First-principles data

1. Ga2Sb2Te5Se (space group Cm): rVV10 (remark: without LO-TO splitting) highest optical phonon frequency at Γ 229 1/cm
2. hafnium(IV) oxide (space group C2/m): hybrid DFT (HSE06) calculated min. direct gap 6.899 eV; vs expt.: HfO2 (monoclinic, P21/c): smallest direct gap = 5.61 eV (powder, 300 K, diffuse reflectance)
3. BaAuAl₆ (space group P4/mmm): DFT (r2SCAN) calculated E_gap 0.00 eV
4. K₃InBr₄ (space group I4/mmm): GW (G0W0 from PBEsol) calculated min. direct gap 3.812 eV
5. RhPdZnAl (space group P4mm): DFT (PBEsol) (remark: doubtful) Drude ħω_p (c-axis component) 4.529 eV
6. ScTi₂Co₃ (space group P4/mmm): DFT (PBEsol) D(E) averaged from about 0.4 eV below to about 0.4 eV above EF 1.011 states/eV per atom
7. TaPd (space group P4/nmm), +3% biaxial strain in the (001) plane: r²SCAN+rVV10 calculated E_gap 0.00 eV
8. Y₄C₂SbAs (space group P6̄m2): DFT (PBEsol) (remark: without LO-TO splitting) highest optical phonon frequency at Γ 486 1/cm